Simulation summary

RbPdCl₃ in No. 221 | r2SCAN+rVV10 | theoretical energy band gap: 0.27 eV
Be₂SiO₄ in No. 82 | HSE | theoretical energy band gap: 8.10 eV; vs measured: Be2SiO4 (R-3): band gap = 8.5 eV (single crystal, 300 K, estimate from VUV reflection and luminescence excitation spectra)
NaPN₂ in No. 33 | HSE | theoretical energy band gap: 6.00 eV
NaScO₂ in No. 227 | r²SCAN | theoretical energy band gap: 4.13 eV
LuO(OH) in No. 62 | HSE | theoretical energy band gap: 5.52 eV
ordered Mg₀.₅Hg₀.₅O in No. 166 | G0W0 with spin-orbit coupling | theoretical energy band gap: 3.44 eV
Si₂H₆ClF in No. 4 | r2SCAN+D4 | theoretical energy band gap: 6.12 eV
NbFeCo in Cmcm | r²SCAN | theoretical energy band gap: 0.00 eV
CsKPt₃Se₄ in No. 67 | r2SCAN+rVV10 | theoretical energy band gap: 1.22 eV
SrCdO₂ in No. 166 | an optimally tuned hybrid with spin-orbit coupling | theoretical energy band gap: 3.62 eV
CuCo2O3 in P3m1 | HSE | theoretical energy band gap: 2.33 eV
Cs₂K₂Ti₃F₁₂ in No. 166 | r2SCAN+U | theoretical energy band gap: 1.15 eV
Ba2CuAlS4 in Fddd | HSE | theoretical energy band gap: 2.68 eV
brandtite Ca₂Mn(AsO₄)₂·2H₂O | r2SCAN+U+rVV10 | theoretical energy band gap: 3.09 eV
TcCoNi in No. 62 | GGA-PBEsol | theoretical energy band gap: 0.00 eV
NaCaFeN₂ in No. 19 | r²SCAN | theoretical energy band gap: 1.25 eV
cubic perovskite AgMgF₃ | HSE | theoretical energy band gap: 4.24 eV
Li₂CuN in No. 164 | HSE | theoretical energy band gap: 0.43 eV
AsCl₇ in No. 160 | r2SCAN+rVV10 | theoretical energy band gap: 1.62 eV
KCrO₂ in No. 194 | r2SCAN+U | theoretical energy band gap: 3.35 eV
rhombohedral As₂Te₃ | HSE | theoretical energy band gap: 0.52 eV; vs measured: As2Te3 (C2/m): band gap = 1.0 eV (298 K)
SbNS₂Cl₆ in No. 71 | HSE | theoretical energy band gap: 2.59 eV
RbHSe in No. 129, start: HSE06 | GW (G₀W₀@HSE06) | theoretical energy band gap: 4.91 eV
CuBr in No. 225 | HSE | theoretical energy band gap: 1.99 eV; vs measured: CuBr (γ, F-43m): band gap = 3.08 eV (0 K, direct)